Mo2SiGe3 [Amm2] by DFT-PBEsol → electronic DOS in a window of about ±0.4 eV centered on the Fermi energy 0.216 states/eV per atom, Voigt–Reuss–Hill shear modulus 157.2 GPa, E_VRH 369.3 GPa, highest zone-center phonon frequency of the computed cell 339.5 cm⁻¹, Poisson's ratio (Hill) 0.175, longitudinal sound velocity vl (polycrystalline) 6.893 km/s
La2Pd4Sb2AsP [P21/m], 2 + 2 superlattice by DFT-HSE06 → calculated bandgap 0.00 eV
TaNbRu2Co2Pt2 [Pmmm, orthorhombic], (1+1) SL by DFT-r2SCAN → electronic DOS in a window of about ±0.4 eV centered on the Fermi energy 0.670 states/eV per atom
NbTaGa [P6_3/mmc, hexagonal] by DFT-HSE06 → calculated bandgap 0.00 eV
HgAsP [Pmma, orthorhombic], (1+1) SL by DFT-r2SCAN (remark: doubtful: it includes the strain energy of another functional's geometry) → formation energy per atom 0.07 eV per atom
Ca2Pt2Cd [Immm] by PET-OMAD-S (machine-learned potential) → volume per atom 21.7 Å3/atom
HfScGa4 [Pmmm, orthorhombic], (1+1) SL by DFT (LDA) → electronic DOS in a window of about ±0.4 eV centered on the Fermi energy 0.324 states/eV per atom
K2NbCl2Br4 [C2/m, monoclinic] by SevenNet-0 (machine-learned potential) → formation energy per atom -1.52 eV per atom
LuGe [Cmcm, orthorhombic] by optB88-vdW → electronic DOS in a window of about ±0.4 eV centered on the Fermi energy 0.465 states/eV per atom
Pb5SnSe6 [P4/mmm, tetragonal] by PET-MAD-S 1.6 (machine-learned potential) → volume per atom 29.2 Å3/atom
Ga3AsSb2 [F222, orthorhombic] by SOGGA (remark: doubtful: it includes the strain energy of another functional's geometry) → formation energy per atom 0.00 eV per atom
LaYMgGa [P4mm] by revTPSS → electronic DOS in a window of about ±0.4 eV centered on the Fermi energy 0.814 states/eV per atom
PbAt2, sheet, two layers, turned 180°, At over At by TASK → conduction band minimum below the vacuum level 2.88 eV
TaTiSi2 [P2_1/m, monoclinic], (4+4) SL by MACE-MPA-0 (machine-learned potential) → Voigt–Reuss–Hill shear modulus 95.43 GPa, E_VRH 241.2 GPa, Poisson's ratio (Hill) 0.264, longitudinal sound velocity vl (polycrystalline) 6.129 km/s, polycrystalline transverse sound velocity 3.471 km/s, θD from the mean sound velocity 466.6 K
MoWRhCo [Pmmm], 1 + 1 superlattice by BEEF-vdW → electronic DOS in a window of about ±0.4 eV centered on the Fermi energy 0.781 states/eV per atom
ordered In0.5Ga0.5Se, two-dimensional (2D) nanosheet, two monolayers stacked with a 180° twist, selenium above selenium by SCAN (remark: doubtful) → conduction band minimum below the vacuum level 4.15 eV
Zr4CoPt [I422, tetragonal] by DFT-PBEsol → volume per atom 18.7 Å3/atom
A15 V3Sn by DFT (LDA) → calculated bandgap 0.00 eV; vs observed: band gap = 0 eV (a metal, no gap)
NbS2 [R-3m, rhombohedral] by DFT (LDA) → electronic DOS in a window of about ±0.4 eV centered on the Fermi energy 0.531 states/eV per atom
Zr3Ta3AlIr [R32, rhombohedral], (2+2) SL by MACE-MPA-0 (machine-learned potential) → c44 67.71 GPa, Poisson's ratio (Hill) 0.341, longitudinal sound velocity vl (polycrystalline) 4.410 km/s, polycrystalline transverse sound velocity 2.167 km/s, θD from the mean sound velocity 273.0 K
Co2AgAl [P4/mmm, tetragonal] by PBEsol+DMFT → highest long-lived on-site d-electron moment in the paramagnetic (PM) phase 0.885 μB, largest instantaneous d-shell magnetic moment 1.567 μB, quasi-particle mass in units of the bare band mass 2.708
Zn2C [Fm-3m, cubic] by DFT-r2SCAN → bulk modulus B0 146 GPa
TiNiGeSi [Pm, monoclinic] by DFT-r2SCAN → electronic DOS in a window of about ±0.4 eV centered on the Fermi energy 0.521 states/eV per atom
CsSrSb [P4/nmm, tetragonal] by DFT-PBEsol → Voigt–Reuss–Hill shear modulus 7.45 GPa, E_VRH 19.37 GPa, c11 30.76 GPa, c12 5.02 GPa, c13 11.77 GPa, c33 26.81 GPa
Ti2SnC MAX phase [P6_3/mmc, hexagonal] by DFT-PBEsol → formation energy per atom -0.82 eV per atom
VCrW6 [Pmmm, orthorhombic], (1+1) SL by SevenNet-0 (machine-learned potential) → formation energy per atom -0.10 eV per atom
Lu2TaNbO8 [P-1, triclinic], (2+2) SL by DFT-PBEsol → bulk modulus B0 168 GPa
WPt [Pmma, orthorhombic] by LAK → formation energy per atom -0.20 eV per atom
In3Ga3P4As2 [C222, orthorhombic], (1+1) SL by MACE-MPA-0 (machine-learned potential) → bulk modulus B0 67 GPa
Fe2CoGa [F-43m] by LAK → electronic DOS in a window of about ±0.4 eV centered on the Fermi energy 0.767 states/eV per atom, spin polarisation of the electronic states near the Fermi level -61.65 %, largest local spin magnetic moment μ_spin 2.919 μB
Rb2Al2BiAsH2 [Pm], 1 + 1 superlattice by DFT-r2SCAN → average electron effective mass 0.17 mₑ
LiCuAl2Se2S2 [C2, monoclinic], (1+1) SL by DFT-HSE06 → average electron effective mass 0.30 mₑ